First-principles data

vdW-DF-C09 gives the Au3 Co2 Hf3 (10-10) surface [No. 189] (12.0-Å-thick slab) a work function of 3.65 eV. PET-MAD-S 1.6+D3(BJ) (machine-learned potential) gives neutral V<sub>Ti</sub> in Ba1 Se4 Sr1 Ti1 [No. 11] (pure-element reservoirs, 28-atom supercell) a formation energy of 5.95 eV. PET-OMat-S (machine-learned potential) predicts that Mn3Au4 [I4/mmm] (remark: not the ground state) has a formation energy of -0.05 eV per atom. DFT-r2SCAN predicts that neutral Li<sub>i</sub> in F6 Ir1 Na1 Rb1 [No. 149] (simulation box of 27 atoms) has a net spin moment of the cell of 2 μB and a largest spin moment on one atom of 0.404 μB. DFT-HSE06 gives TiTaNbRu3 [P4mm] (remark: doubtful: it includes the strain energy of another functional's geometry) a formation energy of -0.62 eV per atom. DFT-HSE06 predicts that the O3 V1 Zn1 (001) surface [No. 62] (5.0-Å-thick slab) has an electron affinity of 3.89 eV. HISS gives Au1 La2 Rh3 [No. 166] a density of states within about 0.4 eV of the Fermi level of 0.515 states/eV per atom. DFT-HSE06 gives neutral V<sub>Zr</sub> (site 1 of 3) in Sb2 Sn1 Zr5 [No. 15] (simulation box of 32 atoms) a density of states within about 0.4 eV of the Fermi level of 0.533 states/eV per atom. mBEEF predicts that the Se1 Sn1 (110) surface [No. 139] (12.1-Å-thick slab) has an electron affinity of 4.16 eV. Experiment gives Se1 Sn1 (orthorhombic (GeS-type, Pnma)) an electron affinity of 4.03 eV ((100) face, photoemission plus optical absorption). mBEEF predicts that Ta<sub>Hf</sub> in a sheet of ordered Hf<sub>0.5</sub>Ti<sub>0.5</sub>S<sub>2</sub> (1 of 6 replaced) (remark: doubtful: it includes the strain energy of another functional's geometry) has a substitution energy of 2.12 eV. DFT (LDA) predicts that the Al2 B2 P3 Sb1 (11-20) surface [No. 160] (5.5-Å-thick slab) has a work function of 5.10 eV. PET-OMat-S (machine-learned potential) predicts that Al2 Co3 Ti1 [No. 65] has a lowest optical phonon at the zone centre (negative if imaginary) of 142.6 cm⁻¹. DFT-r2SCAN predicts that Ca1 Mg8 Pt4 Sr2 Y1 [No. 8] has a formation energy of -0.67 eV per atom. DFT-r2SCAN predicts that Cd<sub>Ag</sub> (site 3 of 3) in Ag6 Sn1 Zn6 [No. 12] (1 of 12 replaced) (remark: doubtful: the cells may differ in a second way, such as a distortion that only some of them made, so their differences needn't come from the stated change) has a lattice constant a of 10.99 Å, a lattice constant b of 8.801 Å, a lattice constant c of 5.085 Å, a mean distance from the doped site to its 14 nearest neighbours of 3.051 Å and a change in volume per atom of 1.239 %. MACE-MPA-0 (machine-learned potential) predicts that the ordered Si<sub>0.5</sub>Ge<sub>0.5</sub> (010) surface [No. 8] (hydrogen-terminated film, 7.9 Å thick) has a surface energy relative to the bulk and H2 molecules of 0.171 J/m². r2SCAN+SOC gives the Ge1 Pd1 Pt1 (10-10) surface [No. 186] (3.5-Å-thick slab) (remark: doubtful: it includes the strain energy of another functional's geometry) a surface energy of 1.51 J/m². r2SCAN+SOC gives the (110) surface of Hf3Zn2 [P4/mmm] (4.6 Å film) a work function of 4.22 eV. HSE06+D3(BJ) predicts that an isolated sheet of O5 Se1 U1 [No. 11] (1-layer-thick film) has an electron effective mass of 5.32 electron masses. DFT-HSE06 predicts that Mg1 Rh2 W1 [No. 123] has a density of states within about 0.2 eV of the Fermi level of 0.514 states/eV per atom and a mean Fermi velocity of 6.491 10⁵ m/s. DFT-PBEsol predicts that the O8 Sr3 V2 (100) surface [No. 5] (4.4-Å-thick slab) has an ionization energy of 5.32 eV. DFT-r2SCAN predicts that neutral V<sub>Ga</sub> (site 4 of 6) in As1 Ga3 N1 P1 [No. 156] (simulation box of 36 atoms) has a theoretical gap between filled and empty levels of 0.000 eV. DFT-PBEsol predicts that Cr4Fe [C2/m] has a longitudinal speed of sound in a polycrystal of 7.383 km/s, a transverse speed of sound in a polycrystal of 3.981 km/s and an elastic Debye temperature of 594.6 K. DFT-r2SCAN predicts that Cd1 Li1 Rb1 S2 [No. 12] has a formation energy of -1.24 eV per atom. r2SCAN0 gives Ag1 Na1 S4 Sn1 Zn1 [No. 82] a theoretical band gap of 3.04 eV. TM gives the As2 Ga5 P2 Sb1 (100) surface [No. 5] (13.4-Å-thick slab) an ionization energy of 4.79 eV. DFT-PBEsol predicts that the Au1 La1 O3 (100) surface [No. 11] (11.4-Å-thick slab) has an ionization energy of 4.23 eV. rVV10 predicts that an isolated sheet of Mn1 S6 V2 [No. 12] (1-layer-thick film) (remark: doubtful) has a magnetic moment of 0.11 μB per atom. DFT-HSE06 predicts that Ag2 Ba2 S2 Se1 [No. 12] has a volume of 29.0 Å³ per atom. r2SCAN+rVV10 gives S substituting for I in SrHOI [P63mc] (1 in 8) a theoretical widest gap near the Fermi level of 3.743 eV and a theoretical gap between filled and empty levels of 0.000 eV. BEEF-vdW predicts that Al1 Se1 [No. 186] has a theoretical widest gap near the Fermi level of 1.352 eV and a theoretical gap between filled and empty levels of 1.352 eV. DFT (LDA) gives C4 Ge1 Pb1 Si14 [No. 1] (remark: doubtful: it includes the strain energy of another functional's geometry) an energy of mixing from GeSi7C2 and PbSi7C2 in the Cm structure of 0.605 meV/atom. DFT-r2SCAN predicts that the Cu6 Mn1 Pt2 (001) surface [No. 12] (11.1-Å-thick slab) (remark: not the ground state) has a density of states within about 0.2 eV of the Fermi level of 0.296 states/eV per atom, a spin polarisation near the Fermi level of -6.30 % and a largest spin moment on one atom of 4.000 μB.